Simulation summary

When the bcc Fe (001) surface (space group Im-3m, No. 229) (5.7 Å thick film) is calculated with PBE, the work function is 3.96 eV. Measurements on it find a work function of 4.67 eV ((001) face).
When the monoclinic Be2CdZnTe3Se (010) surface (space group Cm, No. 8) (8.2 Å thick film) is calculated with HSE06@PBE, the theoretical smallest direct gap is 3.000 eV.
When the rhombohedral AlH3 (11-20) surface (space group R-3c, No. 167) (8.8 Å thick film) is calculated with PBEsol, the distance between the film's outermost nuclei is 8.704 Å and the shortest distance between two atoms is 1.603 Å.
We ran PBEsol on a slab cut parallel to the (110) plane of InN (approximately 11 Å thick, with Ga on the outermost In sites) and found that its ionization potential is 5.57 eV.
We ran optB88-vdW on the fcc Ir (110) surface (space group Fm-3m, No. 225) (12.2 Å thick film) (remark: doubtful: it includes the strain energy of another functional's geometry) and found that its surface energy is 3.18 J/m².
When the rhombohedral MgZnO2 (11-20) surface (space group R-3m, No. 166) (9.1 Å thick film) is calculated with PBE, the mean distance to the nearest neighbour is 2.053 Å, the distance between the film's outermost nuclei is 7.521 Å and the shortest distance between two atoms is 2.000 Å.
We ran PBEsol+D3(BJ) on the (010) surface of Te2GeO6 (space group P21/c) (6.9 Å film) and found that its theoretical band gap is 2.64 eV.
We ran revPBE on the (11-20) surface of WC-type NbN (space group P-6m2) (5.9 Å film) and found that its density of states within about 0.2 eV of the Fermi level is 0.640 states/eV per atom.